RbBr7 (R-3m) | HSE06 | calculated band gap E_g 2.17 eV
Ir-In compound IrIn4 (I4/mmm) | r2SCAN | calculated band gap E_g 0.00 eV
β-SbO2 (C2/c) | HSE06 | calculated band gap E_g 3.51 eV; vs expt.: SbO2 (phase not stated): optical gap 2.95 eV (UV spectroscopy)
TaVCo2Sb2 (I-42d) | PBE | calculated band gap E_g 0.00 eV
ThNBr (P4/nmm) | HSE06 | calculated band gap E_g 3.51 eV
Tl2PdI4 (thallium palladium iodide) (P21/c) | HSE06 | calculated band gap E_g 1.54 eV
Cu2GeTe3 (Cc) | r2SCAN | calculated band gap E_g 0.00 eV
Ca2PbO4 (calcium lead oxide) (Pbam) | HSE06 | calculated band gap E_g 2.75 eV; vs expt.: band gap 2.94 eV (orthorhombic, powder)
GeSbI2 (R-3m) | HSE06 | calculated band gap E_g 0.25 eV
tetragonal SiS2 (I-42d) | rev-vdW-DF2 | calculated band gap E_g 2.89 eV
VO (vanadium oxide) (Immm) | PBE+U | calculated band gap E_g 1.90 eV
Rb2S (Pbcm) | r2SCAN | calculated band gap E_g 2.27 eV
SrSnN2 (strontium tin nitride) (R-3m) | HSE06 | calculated band gap E_g 2.24 eV
Chevrel-phase Mo3Se4, non-spin-polarized | r2SCAN | calculated band gap E_g 0.00 eV; vs expt.: Mo3Se4 (Chevrel phase, R-3): band gap 0 eV (a metal, no gap)
Ba2Ac3As4 (barium actinium arsenide) (P-3m1) | r2SCAN | calculated band gap E_g 0.00 eV
LiZnGa3P4 (lithium zinc gallium phosphide) (P-43m) | r²SCANh | calculated band gap E_g 2.22 eV
AgInI4 (silver indium iodide) (I-4) | HSE06 | calculated band gap E_g 2.99 eV
Fr2Zn3S4 (francium zinc sulfide) (Ibam) | HSE06 | calculated band gap E_g 3.53 eV
Pd3Br2Cl4 (C2/m) | HSE06 | calculated band gap E_g 2.08 eV
Na3La2YGe3 (sodium lanthanum yttrium germanide) (Amm2) | HSE06 | calculated band gap E_g 0.00 eV
Sr-Ca-Pb compound SrCa5Pb3 (Imm2) | r2SCAN | calculated band gap E_g 0.84 eV
Mg2MnN2 (C2/m) | r2SCAN | calculated band gap E_g 0.31 eV
Cs2Sn3Se7 (cesium tin selenide) (C2) | r²SCAN+rVV10 | calculated band gap E_g 1.10 eV
LaAu3I6 (lanthanum gold iodide) (R-3) | r²SCAN+rVV10 | calculated band gap E_g 2.54 eV
ordered Cs0.5Li0.5LuO2 (R-3m) | HSE06 | calculated band gap E_g 3.89 eV
Li2PtI6 (R-3) | r²SCAN+rVV10 | calculated band gap E_g 1.25 eV
ordered K0.5Li0.5FeO2 (R3) | r2SCAN | calculated band gap E_g 2.79 eV
LuAlSe3 (lutetium aluminum selenide) (Pnma) | HSE06 | calculated band gap E_g 2.76 eV
LiSn3SbTe5 (R3m) | HSE06 | calculated band gap E_g 0.25 eV
beta-Cd(OH)2 | HSE06 | calculated band gap E_g 3.43 eV; vs expt.: Cd(OH)2 (P-3m1): band gap 4.45 eV (nanostructure, 40 nm, optical absorption)
KVMoO6 (P-1) | HSE06 | calculated band gap E_g 4.09 eV
Na2BeSnS4 (sodium beryllium tin sulfide) (I-42m) | HSE06 | calculated band gap E_g 3.26 eV